Calculated properties

| formula | space group | system | observed | method | remark | result |
|---|---|---|---|---|---|---|
| O2SrY2 | I4/mmm, No. 139 | - | - | r²SCAN+rVV10 | - | mass per unit volume 3.58 g/cc; decomposition energy ΔEd (compound minus competing phases) 79 meV/atom; cohesive energy (E_coh) 5.80 eV atom⁻¹; Fermi-level density of states 0.39 per eV per atom |
| (001) Fe2Si2Zr surface | I4/mmm, No. 139 | - | - | RPBE | relaxed again to a c axis 11% shorter than its try's | H adsorption energy (RPBE) -0.19 eV |
| gamma-Ca2O4Si | - | Ga_i | - | r2SCAN meta-GGA | - | M_tot(host cell + one Ga atom) − M_tot(host cell) 0.00 μ_B |
| L11 PdPt | - | - | - | r2SCAN meta-GGA | the magnetic order is undecided | net magnetization 0.22 μ_B/atom |
| Ge2PdTb2 | C2/m, No. 12 | - | - | r²SCAN+rVV10 | - | elongation of the Wulff shape 1.1; flatness of the minimum-surface-energy crystal shape 1.2; percentage of total facet area from the dominant form in the equilibrium morphology 21 %; area-weighted mean surface energy from the Wulff construction 1.40 J/m2; ΔEf (5 nm particle) -0.808 eV atom⁻¹; particle sphericity from the Wulff construction 0.93 |
| K3O8Ta | I-42m, No. 121 | - | - | HSE06 hybrid DFT | - | theoretical electronic band gap 5.41 eV |
| (20-1) SnTe5Y5 surface | C2/m, No. 12 | - | - | r²SCAN+rVV10 | - | surface energy σ 0.64 J/m2 |
| MnGeN2 | Pna21 | - | band gap = 2.5 eV (powder, diffuse reflectance) | r²SCANh | - | theoretical electronic band gap 2.58 eV |